Calculated properties

Calculations on trigonal Te [P3121] with PBE+D3(BJ) (remark: without LO-TO splitting) yield a top zone-centre optical mode of 127 cm^-1. Experimentally, it has a highest zone-centre phonon of 142 cm⁻¹ (crystalline tellurium, Raman scattering).